Sc5Ge2 in R-3m by r²SCAN => cell volume per atom 20.7 Å3/atom
Sn2TaO6 in C2 by r2SCAN+rVV10 => cell volume per atom 12.5 Å3/atom
TiCo3 in I4/mmm by r²SCAN => cell volume per atom 11.8 Å3/atom [lab value: TiCo3 (Pm-3m): volume = 11.80 Å³/atom (diffraction)]
double perovskite Sr2CrRuO6 in Fm-3m by r²SCAN => cell volume per atom 11.7 Å3/atom
MgFeGe in Pnnm by r²SCAN => cell volume per atom 16.3 Å3/atom
Mg6FeRu3 in R32 by r²SCAN => cell volume per atom 16.5 Å3/atom
CaCo3O6 in Cmcm by r²SCAN => cell volume per atom 11.0 Å3/atom
FrDy2AlO5 in R32 by r2SCAN+rVV10 => cell volume per atom 15.4 Å3/atom
Sc4Si3 in I-43m by r²SCAN => cell volume per atom 19.5 Å3/atom
Sc7Ta2Al7 in Fmm2 by r²SCAN => cell volume per atom 19.1 Å3/atom
Ba2CrMn2P2O2 in I4/mmm by r²SCAN => cell volume per atom 18.5 Å3/atom
Mg3W7N12 in R-3 by r²SCAN => cell volume per atom 10.2 Å3/atom
Fe3IrO6 in Ia-3 by r²SCAN => cell volume per atom 10.5 Å3/atom
Sc2B3N5 in P2_1/c by r²SCAN => cell volume per atom 9.8 Å3/atom
InSi3N5 in Cc by r²SCAN => cell volume per atom 11.4 Å3/atom
Cr3Al2Ge in P-3m1 by r²SCAN => cell volume per atom 14.8 Å3/atom
ZrTiMn4 in F-43m, ISPIN = 1 by r²SCAN => cell volume per atom 13.2 Å3/atom
CaAlGe3 in P4/nmm by r²SCAN => cell volume per atom 21.4 Å3/atom
V2W2O9 in R-3c by HSE => cell volume per atom 10.7 Å3/atom
BaVO3 in P6_3/mmc by r²SCAN => cell volume per atom 12.7 Å3/atom
Mg4V3O7 in C2/m by r2SCAN+U => cell volume per atom 9.6 Å3/atom
Mg2SbN3 in Ccc2, no spin by r²SCAN => cell volume per atom 16.7 Å3/atom
CaRuInGe2 in C2/m by r²SCAN => cell volume per atom 20.8 Å3/atom
NaIn3 in Pnma by r²SCAN => cell volume per atom 26.7 Å3/atom
MgBeTe2 in Pna2_1 by r2SCAN+rVV10 => cell volume per atom 27.5 Å3/atom
BaZrNbSe5 in P-1 by r²SCAN => cell volume per atom 29.3 Å3/atom
Cu2Ga5O2N in Cc by r²SCAN => cell volume per atom 13.7 Å3/atom
SrAlO2F in P-42_1m by r²SCAN => cell volume per atom 14.9 Å3/atom
Mn2GeSe5 in Pm by r2SCAN+rVV10 => cell volume per atom 21.5 Å3/atom
HfSnN2 in R3m by r²SCAN => cell volume per atom 16.2 Å3/atom
Fe2CuGe in F-43m by r²SCAN => cell volume per atom 12.3 Å3/atom
Ni2Ga2O5 in P4/mmm by r2SCAN+U => cell volume per atom 12.6 Å3/atom